Calculated properties

[PBE+D3] In4 Se3 (Pnnm): longitudinal acoustic velocity (vL) = 3.08 km/s, vT = 1.71 km/s, T_Debye = 186 K [experiment: longitudinal speed of sound = 3.15 km/s (polycrystal, ultrasonic measurement), transverse speed of sound = 1.81 km/s (polycrystal, ultrasonic measurement), Debye temperature = 198 K (from elastic constants, ultrasonic pulse-echo)]